First-principles data

Compound	Symmetry	Case	Theory	Remark	Net moment [μB/atom]	lab value
Li2MnV3O8	R3m	on the lattice of Li2MnNb3O8	DFT (PBEsol)	-	0.57	-
TaMnMoP3	#146	-	AM05	-	0.07	-
Cd2Mn2PAs	#99	-	DFT (PBE)	-	0.00	-
Ca2TiMnO6	#225	-	DFT (PBE)	not the ground state	0.30	-
CoPtAl2	#123	using the CoNiAl2 cell parameters	DFT (PBE)	-	0.18	-
CuNi3O2F6	#14	-	PBE+U	-	0.54	-
TaW2ReSe8	Pmm2	-	r2SCAN+rVV10	-	0.03	-
RhCo	#65	-	DFT-LDA	-	0.98	-
EuIn2SiGe	#107	-	DFT (PBE)	-	1.41	-
AgCrSe2	#166	-	r2SCAN meta-GGA	-	0.75	AgCrSe2 (hexagonal delafossite-type, polar R3m): saturation moment per atom 0.7 μB (single crystal, in a saturating field, pulsed-field magnetization)
BaSrFeBiO6	F-43m	+3.6% biaxial strain in the (001) plane, other dimensions held	DFT (PBEsol)	not the ground state	0.30	-
HfFe6Si6	#191	-	DFT (PBEsol)	not the ground state	0.55	-
FeCu4	R-3m	-	PBE+rVV10L	-	0.51	Fe0.2Cu0.8 (alloy, fcc, Fm-3m): saturation moment per atom 0.61 μB (nanostructure, per Fe atom, extrapolated to 0 K, nanocrystalline metastable alloy, magnetization)
FePt2Ni9	Cmmm	-	DFT (PBEsol)	-	0.82	-
CaV3Rh4O12	#204	-	r2SCAN meta-GGA	-	0.25	-
Lu2Ru3Fe3Si4	#10	using the La2Ru3Fe3Si4 cell parameters	DFT (PBEsol)	-	0.36	-
Co2Pt2PdNi	#12	at 1.5 GPa	DFT (PBE)	-	0.93	-
VSi4C5	#44	using the NbSi4C5 cell parameters	DFT (PBE)	-	0.10	-
LiFeF3	Cmc21	-	DFT (PBEsol)	-	0.00	-
MnFePtCo	#99	-	DFT-LDA	-	2.15	-
hexagonal FeTe	#194	uniaxial strain ε = +0.5% along [0001]	DFT (PBEsol)	-	0.74	-
BaNiAuAl2	#129	-	DFT (PBE)	-	0.00	-
Bh-ordered CoPt	-	at 8 GPa	vdW-DF-C09	-	1.09	CoPt (L1_0, P4/mmm) at ambient pressure: saturation moment per atom 0.95 μB (sample only partially ordered, neutron diffraction)
Fe3CoPtNi	P3m1	-	r2SCAN meta-GGA	-	1.84	-